Hf₅Ge₃ (space group No. 193) by PBE → energy of formation -0.7 eV per atom
Zr2PbSiO8 (space group I-4m2), +1.6% uniaxial strain along [001] by PBEsol → volume 12 Å³ per atom
Ge₂BiSb₃Te₈ (space group No. 8), pressure: 3 GPa by MACE-MPA-0 (machine-learned potential) → volume 29 Å³ per atom
Ta3NbO10 (space group Amm2) by HSE06@PBE → calculated band gap 4.6 eV
ordered HgS₀.₆Se₀.₄ (space group No. 119) by Stillinger-Weber (force field) → volume 26 Å³ per atom
Zr₂AlC MAX phase (space group No. 194) by PBEsol → lattice constant a 3.291 Å, lattice constant c 14.52 Å, density 5.399 g/cm³, mean distance to the nearest neighbour 2.468 Å [expt.: a = 3.324, c = 14.571 Å (polycrystal, XRD), density 5.3 g/cm³ (theoretical density from lattice parameters)]
tsumoite (BiTe) by GFN1-xTB (tight binding) → volume 31 Å³ per atom [expt.: volume 33.94 Å³/atom (diffraction)]
KSnI₂Br (space group No. 38) by HSEsol → calculated smallest direct gap 0.933 eV
RbKCo₂F₈ (space group No. 59) by r²SCAN → largest spin moment on one atom 3.190 μB
ordered MgS₀.₅Se₀.₅ (space group No. 123) by GW (G₀W₀@PBE) → calculated band gap 3.5 eV
PtSeTe (space group No. 156), pressure: 2 GPa by rVV10 → volume 23 Å³ per atom
CsSi (space group No. 142), (100)-plane biaxial strain: +1.5% by PBEsol → lattice constant c 18.49 Å, density 3.683 g/cm³, mean distance to the nearest neighbour 3.057 Å, shortest distance from Si to its first shell of neighbours 2.426 Å, longest distance from Si to its first shell of neighbours 2.438 Å, strain normal to the (100) plane -1.222 %
GeSnO₃ (space group No. 221) by PBEsol → volume 13 Å³ per atom
CaOsO2Se (space group P4/mmm), at 12 GPa by PBE → volume 15 Å³ per atom
ordered AlSb₀.₇₅P₀.₂₅ (space group No. 215), (001)-plane biaxial strain: -1% by PBEsol → energy relative to the unstrained cell 1.571 meV/atom, mean in-plane stress, positive in tension -0.925 GPa
InBSb2 (space group P3m1) by LDA → density of states within about 0.2 eV of the Fermi level 0.229 states/eV per atom, mean Fermi velocity 4.781 10⁵ m/s
Cu2InGaO4 (space group P-6m2), +1.5% uniaxial strain along [0001] by PBE0 → calculated smallest direct gap 3.326 eV
LuGa₃O₆ (space group No. 8), (010)-plane biaxial strain: +2.4% by PBE → mean electron mass 0.26 electron masses
CaSnHf₂O₆ (space group No. 123) by HSE06@PBE → calculated band gap 4.0 eV
ordered Ge₀.₂₅Si₀.₇₅O₂ (space group No. 160) by r²SCAN (remark: doubtful: it includes the strain energy of another functional's geometry) → energy of formation -2.6 eV per atom
wurtzite BeSe by SevenNet-0 (machine-learned potential) → energy of formation -0.8 eV per atom
Al₃NPAs (space group No. 156), +2.4% [0001] uniaxial strain by PBEsol → energy relative to the unstrained cell 4.608 meV/atom, uniaxial stress, positive in tension 3.725 GPa
orthorhombic GeS (space group Pnma), +2% biaxial strain in the (100) plane by GW (G₀W₀@PBE) → calculated smallest direct gap 1.938 eV [expt.: unstrained GeS (Pnma): smallest direct gap 1.59 eV (single crystal, 295 K, photoreflectance)]
InAl2As3 (space group Imm2) by MACE-MPA-0+D3(BJ) (machine-learned potential) → volume 24 Å³ per atom
Hf2ZrS6 (space group P-3m1), +1.5% shear strain between [11-20] and [1-100] by PBE+D3(BJ) → mean distance to the nearest neighbour 2.540 Å, shortest distance from S to its first shell of neighbours 2.538 Å, longest distance from S to its first shell of neighbours 2.557 Å
spinel MnNi₂O₄ by r²SCAN → net moment 1.0 μB per atom
Cs₄MnNi₃F₁₂ (space group No. 166) by r²SCAN → net moment 0.6 μB per atom
Mo₂AlN₃ (space group No. 71), pressure: 8 GPa by LDA → density of states within about 0.2 eV of the Fermi level 0.284 states/eV per atom
W2IrCo2B5 (space group Imm2) by PBE → net moment 0.1 μB per atom
GeTiO₄ (space group No. 216), (001)-plane biaxial strain: -1.5% by PBE → density 2.224 g/cm³, mean distance to the nearest neighbour 1.756 Å, shortest distance from Ti to its first shell of neighbours 1.804 Å, longest distance from Ti to its first shell of neighbours 1.804 Å, strain normal to the (001) plane 2.258 %
CuScAsCl, sheet by LDA (remark: doubtful) → work function 3.9 eV
CuZrTeO₆ (space group No. 102) by PBEsol → energy of formation -1.7 eV per atom